First-principles data

Compound, Symmetry, Case, experiment, Theory, Remark, Volume [Å³ per atom]
Pb3HfTi2O9, Pmm2, -, -, DFT (r2SCAN), -, 13.4
lead zirconium tin oxide Pb3ZrSn2O9, "Pmm2, no. 25", +0.5% biaxial strain parallel to (001), -, DFT (r2SCAN), -, 14.1
ordered CdS0.5Se0.5, "P3m1, no. 156", -3.6% biaxial strain parallel to (0001), -, PBE+D3(BJ), -, 25.7
NiAs-type MoN, P63/mmc, -, MoN (P63mc): volume = 10.01 Å³/atom (diffraction), DFT-PBE, -, 10.2
scandium gallium aluminum nitride Sc2GaAl3N6, "Cm, no. 8", "ε_[100] = -1%, uniaxial", -, DFT-PBEsol, -, 9.5
cesium oxide CsO, "Immm, no. 71", pressurized to 1 GPa, CsO (Immm) at ambient pressure: volume = 26.11 Å³/atom (diffraction), DFT-PBE, -, 26.4
Cu3Au-type PtCu3, -, -, -, PW91, -, 13.1
rock-salt HfN, "Fm-3m, no. 225", -, volume = 11.53 Å³/atom (diffraction), DFT-PBE, -, 11.7
gallium aluminum antimonide Ga6AlSb7, "R3, no. 146", -, -, SevenNet-l3i5 (machine-learned potential), -, 29.6
CdCO, "I212121, no. 24", +3% biaxial strain parallel to (001), -, DFT-PBEsol, -, 17.9
HgFeF5, C2/c, -, -, PBE+U, -, 15.7
antiperovskite Mn3PdN, -, -, volume = 12.60 Å³/atom (diffraction), SevenNet-0 (machine-learned potential), not the ground state, 12.2